Calculated properties

We ran PBE+U on Eu4La3Pt4Ni12 in No. 121 and found that its total magnetic moment per atom is 1.2 Bohr magnetons per atom.

When ScGeSbTe4 in I-4m2 is calculated with DFT-PBE, the a-axis length is 6.033 Å, the lattice constant c is 11.92 Å, the crystallographic density Dx is 5.739 g/cm³, the mean distance to the closest neighbouring atom is 2.968 Å, the shortest Sc nearest-neighbour distance is 2.904 Å and the distance from Sc to its farthest first-shell neighbor is 3.017 Å.

When TaRuCoAl in No. 99 is calculated with DFT-PBE (remark: without LO-TO splitting), the maximum zone-center phonon frequency (no LO-TO splitting) is 365 cm-1.

When TaMo2ReS8 in No. 25 (-1% (010) biaxial strain) is calculated with PBE+D3(BJ), the mean atomic volume is 17 Å³ per atom.

We ran DFT-r2SCAN on SrScB4C4 in No. 83 (uniaxial strain ∥ [110]: -2%) and found that its mean density of states in a window of roughly ±0.2 eV centred on EF is 0.096 states/eV per atom.

When gallium orthovanadate in No. 152 is calculated with PBE+U, the formation enthalpy is -2.3 eV atom⁻¹.

When WMoS3Se in No. 156 (uniaxial strain ∥ [1-100]: +3%) is calculated with GFN1-xTB (tight binding), the direction-averaged hole mass mh (harmonic mean) is 0.753 m_0, the E_strain is 7.551 meV atom⁻¹ and the uniaxial stress σ (positive in tension) is 4.419 GPa.

We ran GW (G₀W₀@PBE) on tin(II) sulfide in No. 62 (ε_biax = -2.4% in the (010) plane, all other strains zero) (remark: doubtful: the k-points may have missed a band edge, or a crossing of bands) and found that its theoretical VBM–CBM gap is 0.8 eV. Experimentally, unstrained SnS (Pnma) has a band gap of 1.01 eV (powder, diffuse reflectance spectroscopy).

When Hf2TiCN2 in No. 164 is calculated with SevenNet-0 (machine-learned potential), the elastic stiffness c44 is 160.0 GPa, the polycrystalline Poisson's ratio ν (Hill average) is 0.316, the longitudinal wave velocity of the polycrystalline aggregate is 6.626 km s⁻¹, the shear sound speed (polycrystalline) is 3.435 km s⁻¹ and the θD^el is 509.9 K.

We ran EAM (force field) on AgPd in P3m1 (+1.2% biaxial strain in the (11-20) plane) and found that its mean atomic volume is 16 Å³ per atom.

We ran DFT-PBE on a 2D slab of diindium tritelluride (biaxial in-plane strain ε = +2.25%) (remark: doubtful) and found that its mean density of states in a window of roughly ±0.2 eV centred on EF is 0.417 states/eV per atom.

We ran DFT-PBE on Hf2GeO6 in No. 71 (remark: doubtful) and found that its direction-averaged hole mass mh (harmonic mean) is 1.031 m_0.

When a 2D slab of ordered Sn0.5Ge0.5S (uniaxially strained in-plane by -1.5%, normal to a shortest lattice vector) is calculated with HSE06@PBE, the IP is 5.1 eV.

When Ta3Zr2CrN6 in No. 156 is calculated with DFT-PBE, the theoretical VBM–CBM gap is 0.0 eV.

We ran HSE06@PBE on Ag2SiTeO6 in No. 146 and found that its theoretical minimum vertical band gap is 2.229 eV.

When ordered Ge0.5Si0.5O2 in No. 109 is calculated with DFT-PBE, the theoretical minimum vertical band gap is 2.581 eV.